{"formula": "Sc2Te", "sg": "Pnma", "xc": "r2SCAN", "volumetric mass density [g/cc]": 5.08, "decomposition energy ΔEd (compound minus competing phases) [meV/atom]": -7, "cohesive energy per atom [eV atom⁻¹]": 4.37, "density of states at the Fermi energy [per eV per atom]": 0.80}
{"formula": "HoNiGa₂", "sg": "#63", "case": "(021)-oriented surface, no spin", "xc": "r2SCAN", "γ_surf [J/m²]": 1.49}
{"formula": "V6CoSi", "sg": "Pm-3", "case": "(211) surface", "xc": "r2SCAN", "γ_surf [J/m²]": 2.66}
{"formula": "Ti4AlC3", "sg": "P63/mmc", "xc": "r2SCAN", "average volume per atom [A^3/atom]": 12.1}
{"formula": "Ag4Al7", "sg": "C2/m", "xc": "r2SCAN", "volumetric mass density [g/cc]": 5.74, "decomposition energy ΔEd (compound minus competing phases) [meV/atom]": 17, "cohesive energy per atom [eV atom⁻¹]": 3.34, "density of states at the Fermi energy [per eV per atom]": 0.30}
{"formula": "Sr₂CuF₆", "sg": "#64", "xc": "r²SCAN+rVV10", "shear modulus [GPa]": 32, "elastic modulus [GPa]": 83}
{"formula": "Y₂HfO₅", "sg": "#62", "xc": "HSE06", "theoretical direct band gap [eV]": 5.32, "theoretical band gap with SOC [eV]": 5.32, "volumetric mass density [g/cc]": 6.63, "decomposition energy ΔEd (compound minus competing phases) [meV/atom]": 36}
{"formula": "Ag₂CdSiO₄", "sg": "#82", "xc": "r2SCAN", "volumetric mass density [g/cc]": 6.56, "decomposition energy ΔEd (compound minus competing phases) [meV/atom]": 73, "cohesive energy per atom [eV atom⁻¹]": 4.32}
{"formula": "Zn₃InAlO₆", "sg": "#160", "xc": "DD-RSH-CAM with spin-orbit coupling", "theoretical band gap Eg [eV]": 4.66}
{"formula": "Co₂Ir", "sg": "#8", "case": "dilute solid solution of sodium", "xc": "r2SCAN", "solution energy of Na [eV]": 1.91, "enthalpy of solution of Na at saturation [eV]": 1.91, "V(cell with one Na solute) − V(pristine cell) [Å^3]": 6.6}
{"formula": "TiMn₂B₄", "sg": "#71", "xc": "PBEsol", "highest magnetic moment on any atom [Bohr magnetons]": 1.77, "μ_0M_s [T]": 0.76, "magnitude of the spin polarisation P at the Fermi energy [%]": 20, "E(lowest non-FM order) − E(FM) [meV per magnetic atom]": 4}
{"formula": "Ag₂CdSiS₄", "sg": "#121", "xc": "r²SCANh", "magnetic moment per atom [μ_B/atom]": 0.00}
{"formula": "magnesium metagermanate ilmenite", "xc": "HSE06", "theoretical direct band gap [eV]": 6.15, "volumetric mass density [g/cc]": 4.97, "decomposition energy ΔEd (compound minus competing phases) [meV/atom]": 14, "experiment": "density = 4.97 g/cm³ (ilmenite); MgGeO3 (Pbca): optical gap = 5.68 eV (polycrystal, 295 K, diffuse reflectance)"}
{"formula": "SrLa₂Te₄", "sg": "#122", "case": "(100)-oriented surface", "xc": "the study of adsorption in HSE06+D4 (starting from r²SCAN+rVV10's structures)", "remark": "at this coverage", "HSE06+D4 adsorption energy of hydrogen [eV]": 0.92}
{"formula": "Ti3ReRh2", "sg": "P4/mmm", "case": "(001) surface", "xc": "the study of adsorption in HSE06+D4 (starting from r²SCAN's structures)", "adsorption energy E_ads of OH calculated using HSE06 with the D4 dispersion correction [eV]": -2.07, "HSE06+D4 adsorption energy of chlorine [eV]": -2.77, "ΔΔE_ads(Cl − OH) with the D4-corrected HSE06 hybrid functional [eV]": -0.70}
{"formula": "Ag₁₆In₁₅OsTe₂₄Se₈", "sg": "#1", "xc": "r²SCAN+rVV10", "K0 [GPa]": 47}